Simulation summary

At the r2SCAN level, a substitutional O impurity at the N site (site 4 of 4) in AlGa2N2P (P3m1, #156) (1/12 substitution) shows a density of electronic states g(E) within roughly 0.4 eV on either side of the Fermi level of 0.082 states/eV per atom.
At the PBEsol level, a neutral O vacancy (site 1 of 5) in Ba3Sr2Ta2Nb2O15 (P3m1) (24-atom cell) (remark: doubtful) shows a theoretical max. energy gap near EF of 2.591 eV.
At the HSE06@PBE level, the (100) surface plane of alpha-cadmium(II) sulfate (thickness t = 6.5 Å) shows an IP of 8.95 eV.
According to rVV10, the (110) surface plane of alpha-elemental tin (Fd-3m, #227) (4.7-Å-thick slab passivated with hydrogen) (remark: doubtful: it includes the strain energy of another functional's geometry) has a surface energy γ relative to the bulk crystal and gas-phase H2 of 0.616 J/m^2.
According to PW91, the (100) surface plane of In3P2Sb (I-4m2, #119) (thickness t = 6.5 Å) has an IP of 4.70 eV.
At the PBE level, a substitutional Cd impurity at the In site (site 3 of 6) in As5In6Sb (Pm, #6) (16.7% Cd doping) shows a lattice parameter a of 7.683 Å, a b lattice parameter of 4.381 Å, a length of lattice vector c of 10.88 Å, an average nearest-neighbor distance at the 4-coordinate dopant site of 2.676 Å and a per-atom volume change ΔV/V0 of -0.598 %.
As measured, bulk PdSb (B8_1, P63/mmc) has a band gap of 0 eV (a metal, no gap). According to LDA, the (10-10) surface plane of sudburyite (palladium monoantimonide) (thickness t = 7.0 Å) has a theoretical electronic band gap of 0.00 eV.
In the lab, VF4 (P21/c) shows a formation enthalpy of -1412 kJ/mol (298 K, tabulated standard value). According to LDA, vanadium(IV) fluoride (VF4) (P2_1/c, #14) (remark: doubtful: it includes the strain energy of another functional's geometry) has a formation energy from the elements of -2.95 eV per atom.
As measured, HgS (F-43m) has an optical gap of 0.54 eV (film, absorption edge from transmission and reflection). At the PBEsol level, the (110) surface plane of beta-mercuric sulfide (F-43m, #216) (thickness t = 8.4 Å) shows a theoretical direct band gap of 0.713 eV.
At the MACE-MPA-0 (machine-learned potential) level, CSi9Sn2 (P3, #143) shows a mean atomic volume of 20.5 A^3/atom.
When Ni (Fm-3m) is measured, the mean surface energy is 1.81 J/m² (at the melting point). According to ADP (force field), the (111) surface of Ni (Fm-3m) (10.0 Å film) has a surface formation energy of 2.00 J/m^2.
At the LDA level, a nanosheet of GaSbSe2Te (Cm, #8) (2-layer-thick film) shows a density of electronic states g(E) within roughly 0.2 eV on either side of the Fermi level of 0.128 states/eV per atom.
According to r2SCAN, the (100) surface plane of NbO4W (Cmmm, #65) (thickness t = 7.0 Å) (remark: doubtful: it includes the strain energy of another functional's geometry) has a surface formation energy of 1.52 J/m^2.
At the PET-MAD-S 1.6 (machine-learned potential) level, Cd2HgS2Se (Cm, #8) shows a lowest optical phonon frequency at Γ (imaginary shown as negative) of 28.05 cm^-1.
According to PBE, the (110) surface plane of CuRu2Ti (P4/mmm, #123) (thickness t = 6.5 Å) (remark: doubtful: it includes the strain energy of another functional's geometry) has a surface formation energy of 2.17 J/m^2.
According to PBE, the (100) surface plane of MoSi6W2 (Fmmm, #69) (thickness t = 9.1 Å) has a work function of 4.31 eV.
At the PBE level, a neutral vacancy on the Nb sublattice in N3Nb2Ta (R32, #155) (24-atom supercell at -1% (0001) epitaxial strain) shows a theoretical ε(lowest unoccupied) − ε(highest occupied) of 0.000 eV.
According to PBEsol, a substitutional Ge impurity at the N site (site 4 of 4) in alpha-trisilicon tetranitride (1/16 substitution) has a lattice parameter a of 7.917 Å, a length of lattice vector c of 5.644 Å, an average nearest-neighbor distance at the 3-coordinate dopant site of 2.245 Å and a per-atom volume change ΔV/V0 of 3.887 %.
According to revPBE, tungsten diarsenide (WAs2) (C2/m, #12) has a density of electronic states g(E) within roughly 0.2 eV on either side of the Fermi level of 0.401 states/eV per atom.
According to PET-OMat-S (machine-learned potential), CHfTi (Cmmm, #65) has a formation energy from the elements of -0.66 eV per atom.
According to r2SCAN, As2Ga3O12P (C2, #5) (remark: doubtful) has a direction-averaged hole mass mh (harmonic mean) of 5.563 mₑ.
At the PBE level, the (100) surface of HfIrSi2 (Pmn21) (6.1 Å film) shows a work function of 4.40 eV.
According to r2SCAN+rVV10, a nanosheet of arsenic(III) selenide (As2Se3) (R-3m, #166) (2-layer-thick film) has an electron affinity of 4.62 eV.
According to PBEsol, a neutral O vacancy (site 2 of 4) in LiNiP2O7 (C2) (33-atom cell) has a density of electronic states g(E) within roughly 0.4 eV on either side of the Fermi level of 0.389 states/eV per atom, a near-EF spin polarization of -48.70 %, a total spin moment per cell of 4.668 μB and a maximum local spin moment of 1.668 μB.
At the PBEsol level, baddeleyite-type NOTa shows a formation energy from the elements of -2.02 eV per atom.
Experiment gives bulk Pd (Fm-3m) a band gap of 0 eV (a metal, no gap). According to r2SCAN+SOC, the (001) surface plane of fcc palladium (thickness t = 5.9 Å) has a theoretical electronic band gap of 0.00 eV.
At the SevenNet-l3i5 (machine-learned potential) level, GeHfO8W2 (Immm, #71) (remark: doubtful: it relaxed to a cell whose proportions differ from the given one's by over 8%) shows a bulk modulus K of 216 GPa.
At the PBE+D3(BJ) level, a substitutional As impurity at the Te site (next to 3 W) in MoS3TeW (P3m1, #156) (16.7% As doping) shows a lattice parameter a of 3.219 Å, a length of lattice vector c of 24.91 Å, an average nearest-neighbor distance at the 3-coordinate dopant site of 2.579 Å and a per-atom volume change ΔV/V0 of -1.015 %.
According to PBE, the (111) surface plane of L12 Pt3V (thickness t = 6.7 Å) has a density of electronic states g(E) within roughly 0.2 eV on either side of the Fermi level of 1.261 states/eV per atom, a near-EF spin polarization of 45.87 % and a maximum local spin moment of 1.500 μB.
According to r2SCAN+rVV10, the (110) surface plane of CoRu (P4/mmm, #123) (thickness t = 10.8 Å) (remark: doubtful: it includes the strain energy of another functional's geometry) has a surface formation energy of 3.05 J/m^2.
At the PBEsol level, CGe7 (P3m1, #156) (remark: doubtful) shows a density of electronic states g(E) within roughly 0.4 eV on either side of the Fermi level of 0.124 states/eV per atom.
According to PBEsol, the (11-20) surface plane of GaInN2 (R-3m, #166) (thickness t = 6.3 Å) has an average nearest-neighbor distance of 2.011 Å, a vertical distance between the film's topmost and bottommost nuclei of 5.039 Å and a shortest interatomic distance of 1.926 Å.